{"formula": "rhombohedral calcium bismuth zirconium oxide CaBi2ZrO6", "sg": "R3, no. 146", "xc": "DFT-PBEsol", "V/N [A^3/atom]": 14.8}
{"formula": "monoclinic Nb2PdS4Se2", "sg": "C2/m, no. 12", "case": "+1% uniaxial deformation along [010]", "xc": "HSE06+D3(BJ)", "V/N [A^3/atom]": 18.8}
{"formula": "PdCu4Sn", "sg": "F-43m", "xc": "DFT-HSE06", "V/N [A^3/atom]": 14.0}
{"formula": "monoclinic strontium palladium oxide SrPdO3", "sg": "C2/m, no. 12", "xc": "vdW-DF", "V/N [A^3/atom]": 14.4}
{"formula": "TaNbCu3Al3", "sg": "P4mm", "case": "+1.5% biaxial strain in the (001) plane", "xc": "DFT-PBEsol", "V/N [A^3/atom]": 14.7}
{"formula": "monoclinic Ga2ZnSeS3", "sg": "Cm, no. 8", "xc": "SevenNet-0 (machine-learned potential)", "V/N [A^3/atom]": 22.5}
{"formula": "monoclinic cesium lanthanum titanium oxide CsLaTi2O6", "sg": "C2/m, no. 12", "xc": "DFT-HSE06", "V/N [A^3/atom]": 17.4}
{"formula": "trigonal barium tantalum fluoride BaTa2F6", "sg": "P-31m, no. 162", "xc": "DFT-HSE06", "V/N [A^3/atom]": 15.0}
{"formula": "monoclinic SiO2", "sg": "C2, no. 5", "xc": "DFT-r2SCAN", "V/N [A^3/atom]": 15.1, "observed": "SiO2 (P3121): volume 12.56 Å³/atom (diffraction)"}
{"formula": "tetragonal CaTl2GeS4", "sg": "I-42m, no. 121", "xc": "TPSSh", "V/N [A^3/atom]": 25.4}
{"formula": "monoclinic intermetallic HfPtZn", "sg": "P2_1/m, no. 11", "xc": "MACE-MPA-0 (machine-learned potential)", "V/N [A^3/atom]": 17.2}
{"formula": "rhombohedral sodium bismuth selenide NaBiSe2", "sg": "R-3m, no. 166", "xc": "DFT-HSE06", "V/N [A^3/atom]": 26.9}
{"formula": "tetragonal lanthanum nitride La2N", "sg": "P4/mmm, no. 123", "xc": "SevenNet-0 (machine-learned potential)", "V/N [A^3/atom]": 24.4}
{"formula": "rhombohedral copper tin bromide Cu2SnBr6", "sg": "R-3, no. 148", "case": "at 4 GPa", "xc": "PET-MAD-S 1.6+D3(BJ) (machine-learned potential)", "V/N [A^3/atom]": 23.2}
{"formula": "Ba3Ca3Bi2SbH3", "sg": "R32", "case": "at 8 GPa", "xc": "DFT-r2SCAN", "V/N [A^3/atom]": 24.5}
{"formula": "Ga4Te3Se3", "sg": "P1", "xc": "r2SCAN+D3(BJ)-ATM", "V/N [A^3/atom]": 28.3}
{"formula": "trigonal intermetallic AuAg4In", "sg": "P3m1, no. 156", "xc": "r2SCAN+SOC", "V/N [A^3/atom]": 18.3}
{"formula": "B-Ta2O5", "sg": "C2/c, no. 15", "case": "ε_biax = -1.5% in the (001) plane", "xc": "DFT-r2SCAN", "V/N [A^3/atom]": 11.8, "observed": "unstrained Ta2O5 (Pmmm): volume 12.73 Å³/atom (diffraction)"}
{"formula": "tetragonal intermetallic ZrAu", "sg": "P4/nmm, no. 129", "xc": "DFT-r2SCAN", "V/N [A^3/atom]": 19.9}
{"formula": "trigonal CdSbAs", "sg": "P3m1, no. 156", "xc": "optB86b-vdW", "V/N [A^3/atom]": 25.1}
{"formula": "tetragonal magnesium copper oxide MgCu2O4", "sg": "I4_1/a, no. 88", "xc": "DFT-PBEsol", "V/N [A^3/atom]": 9.6}
{"formula": "tetragonal vanadium rhenium copper arsenide V4ReCu3As4", "sg": "I4mm, no. 107", "xc": "DFT-PBEsol", "V/N [A^3/atom]": 14.1}
{"formula": "D022 Al3Ta", "case": "ε_biax = -1% in the (001) plane", "xc": "DFT-r2SCAN", "V/N [A^3/atom]": 15.4, "observed": "unstrained Al3Ta (I4/mmm): volume 15.75 Å³/atom (293 K, diffraction)"}
{"formula": "TeS2", "sg": "C2", "xc": "r2SCAN+rVV10", "V/N [A^3/atom]": 27.0}